Calculations on monoclinic Sr₂BiTaO₆ [C2/m] with r²SCAN yield a volume of 14.8 Å³/atom. Calculations on rhombohedral TiCuBe₂ [R3̄m] with r²SCAN yield a volume of 11.2 Å³/atom. Calculations on rhombohedral Pb₅Po₃Se₂ [R3̄m] with r²SCAN+rVV10 yield a volume of 33.1 Å³/atom. With GGA-PBEsol, we obtain for tetragonal lithium thiogallate [I4̄2d] a volume of 19.7 Å³/atom. Measurements on LiGaS2 (Pna21) find a volume of 19.90 Å³/atom (diffraction). With r²SCAN+rVV10, we obtain for trigonal thallium(I) phosphate [P3̄] a volume of 18.8 Å³/atom. With r²SCAN, we obtain for BaCdS2 [Pnma] a volume of 27.3 Å³/atom. In experiments on BaCdS2 (Pnma), the volume is 26.38 Å³/atom (diffraction). With r²SCAN, we obtain for Hf2Mo3Ge [P63/mmc] a volume of 17.5 Å³/atom. Calculations on tetragonal Re₂Al [I4/mmm] with r²SCAN yield a volume of 14.2 Å³/atom. Calculations on tetragonal BaPdAl [P4/nmm] with GGA-PBEsol yield a volume of 26.6 Å³/atom. With r²SCAN+rVV10, we obtain for CeTi2O6 [C2/m] a volume of 12.3 Å³/atom. Experimentally, CeTi2O6 (C2/c) has a volume of 12.28 Å³/atom (diffraction). Calculations on cubic Mg₃NbON₃ [Pm3̄m] with r²SCAN+rVV10 yield a volume of 9.9 Å³/atom. Calculations on rhombohedral KPd₃HgS₂ [R3̄m] with r²SCAN yield a volume of 23.8 Å³/atom. Calculations on orthorhombic Re₃SnAs₃P₃ [Fmm2] with r²SCAN+rVV10 yield a volume of 16.2 Å³/atom. With r²SCAN+rVV10, we obtain for spinel Lu₂CdSe₄ a volume of 27.2 Å³/atom. With r²SCAN+rVV10, we obtain for half-Heusler ScPtSb a volume of 21.1 Å³/atom. Calculations on Sr2LaN2 [P-3m1] with r²SCAN yield a volume of 25.1 Å³/atom.